Calculated properties

SevenNet-l3i5 (machine-learned potential) run on zircon-type CeSiO4 finished: formation energy = -3.10 eV per atom; vs experiment: formation enthalpy -1972 kJ/mol (powder, 298 K, oxide melt solution calorimetry)
DFT-PBE run on ordered Tl3Ta0.5Nb0.5Se4 (space group P-43m, cubic) finished: formation energy = -0.60 eV per atom
SCAN run on W2MoCrC4 (space group Pmm2, orthorhombic) (remark: doubtful: it includes the strain energy of another functional's geometry) finished: formation energy = -0.02 eV per atom
MACE-MPA-0 (machine-learned potential) run on SrPbZrTiO6 (space group I-4) finished: formation energy = -2.92 eV per atom
DFT-PBEsol run on TiNbSi2 (space group Cmmm) finished: formation energy = -0.50 eV per atom
DFT-PBEsol run on BeTa2 (space group I4/mcm, tetragonal) finished: formation energy = -0.15 eV per atom
DFT-PBE run on Ge3Si5C4 (space group Pm) finished: formation energy = 0.53 eV per atom
PET-MAD-S 1.6 (machine-learned potential) run on InGaNAs (space group P3m1, trigonal) finished: formation energy = 0.10 eV per atom